Computed values

crystal  symmetry  system  theory  volume [Å³ per atom]  observed
FePt2  C2/m  -  BEEF-vdW  15  -
AgIn2AlF6  Fm-3m  -  HISS  16  -
TaWRu3  Cmcm  -  r2SCAN meta-GGA  15  -
CsRb2MgBr5  Immm  +1.5% biaxial strain in the (100) plane  mBEEF  39  -
Sr2CdAsSb  Cmc21  -  r2SCAN meta-GGA  32  -
Ta2Pt3  Fmmm  -  vdW-DF2  18  -
MgP3  R-3m  -  r2SCAN meta-GGA  20  -
Na3TeO4Cl  P-43m  -  r2SCAN meta-GGA  18  -
MgZn3S4  P-43m  -  MS2  20  -
Sr2CaSnTe4  P2/m  -  AM05  34  -
NiCu3  Pmmm  -  DFT-LDA  11  -
Ta4Te5Se3  Cm  -  r2SCAN+D3(BJ)  25  -
Hf5Ni3  P4/mmm  -  DFT (PBEsol)  17  -
Ti3ZnB4  Pmmm  -  DFT (PBEsol)  10  -
Rb2SBr6  Fm-3m  -  HSE06 hybrid DFT  33  -
TiPdGe  Pnma  -  PET-OMAD-S (machine-learned potential)  15  TiPdGe (P-62m): volume = 15.52 Å³/atom (293 K, diffraction)